Calculated properties

Q: What does r2SCAN+rVV10 give for NaLiPbSnBi<sub>6</sub> (P3m1)?
A: The net spin moment is 0.00 Bohr magnetons per atom.

Task: estimate the r2SCAN, from the Fermi surface result for Cu4Si (I4/m).
Answer: average plasma frequency 7.39 eV

Task: estimate the DFT (r2SCAN) result for ScMo<sub>2</sub> (P6<sub>3</sub>/mmc).
Answer: shear modulus of elasticity 47 GPa and modulus of elasticity 128 GPa

Task: estimate the isotropic Eliashberg theory in r2SCAN result for Al<sub>2</sub>B<sub>3</sub> (R-3m).
Answer: isotropic Migdal–Eliashberg critical temperature 2.4 K

Task: estimate the r2SCAN+rVV10 result for PbSn<sub>3</sub>Se<sub>4</sub> (R3m).
Answer: volume per atom 27.5 Å³ per atom

Q: What does r2SCAN, harmonic give for Al2TiO5 (C2/c)?
A: The upper limit of the r2SCAN phonon spectrum is 917 cm⁻¹, the minimum phonon frequency at zone-boundary points that double the primitive cell (r2SCAN, imaginary shown as negative) is 68 cm⁻¹ and the high-to-low edge ratio of the lowest-lying vibrational band gap at the r2SCAN level (1 if no gap opens) is 1.

Task: estimate the DFT (r2SCAN) result for CaFe2Co2 (I4/mmm).
Answer: ρ 5.80 g/cc, crystal binding energy relative to isolated atoms 3.97 eV atom⁻¹ and Fermi-level density of states 0.475 per eV per atom

Task: estimate the r2SCAN+rVV10 result for Be<sub>4</sub>GeTe<sub>5</sub> (P3m1).
Answer: computed energy gap 1.17 eV

Task: estimate the DFT (r2SCAN) result for LiZn<sub>2</sub>Ge (F-43m).
Answer: volume per atom 15.1 Å³ per atom

Q: What does strained cells' stresses (r2SCAN+rVV10) give for HgIn<sub>4</sub>P<sub>4</sub>S (R3m)?
A: The longitudinal modulus used as AMSET input is 108 GPa.

Q: What does DD-r2SCANH with spin-orbit coupling give for SbTeBr (Pnma)?
A: The computed energy gap is 1.37 eV.

Q: What does DFT (PBEsol) give for La5InS4 (I4/m)?
A: The ρ is 5.93 g/cc and the Fermi-level density of states is 0.43 per eV per atom.

Q: What does r2SCAN+rVV10 give for Rb<sub>2</sub>(SeH)I (R3m)?
A: The volume per atom is 36.4 Å³ per atom.

Task: estimate the DFT (r2SCAN) result for the (0001) surface of La14Ti12O45 (P312).
Answer: valence band maximum below the vacuum level 5.37 eV

In the lab, LiPt2 (Fd-3m) shows a volume of 18.29 Å³/atom (diffraction).
Task: estimate the DFT (r2SCAN) result for LiPt<sub>2</sub> (R-3m).
Answer: volume per atom 14.4 Å³ per atom

Q: What does r2SCAN+rVV10 give for Ta3GaAl (Cmmm)?
A: The enthalpy of formation is -0.32 eV atom⁻¹.